| compound | space group | measured | functional | result |
|---|---|---|---|---|
| actinium chloride (AcCl3) | No. 176 | volume = 28.74 Å³/atom (diffraction) | r²SCAN+rVV10 | volume 29 Å^3/atom |
| Zr2Ir | I4/mcm | - | r²SCAN+rVV10 | formation energy per atom -0.7 eV/atom |
| AlTiTaO6 | P-421m | - | DFT-r2SCAN | computed Kane parameter E_p for the transition across the lowest direct bandgap 0.00 eV |
| thallium silver sulfide (TlAg3S2) | No. 12 | - | DD-r²SCANH with spin-orbit coupling | computed energy band gap 1.3 eV |